PBEsol run on B2 FeCo finished: crystallographic density D_x = 8.694 g/cc, average nearest-neighbor distance ⟨d_NN⟩ = 2.424 angstrom, unit cell dimension a = 2.799 angstrom, mean bond length between the Co site and its 12 nearest neighbours = 2.549 angstrom [measured: density 8.23 g/cm³ (wairauite, calculated from X-ray cell), a = 2.86 Å (wairauite)]
PET-OMat-S (machine-learned potential) run on polar orthorhombic ZrO₂, (100) plane strained biaxially by -3.6% finished: volume per atom = 11.0 Å^3/atom [measured: unstrained ZrO2 (Pca21): volume 11.28 Å³/atom (diffraction)]
PBE run on TiMo (space group R-3m) finished: volume per atom = 16.3 Å^3/atom
GLLB-SC run on Ge₂SbScTe₅ (space group P3m1), under uniaxial strain of +2% in the [11̄00] direction, other dimensions fixed finished: electron band mass = 0.19 m_e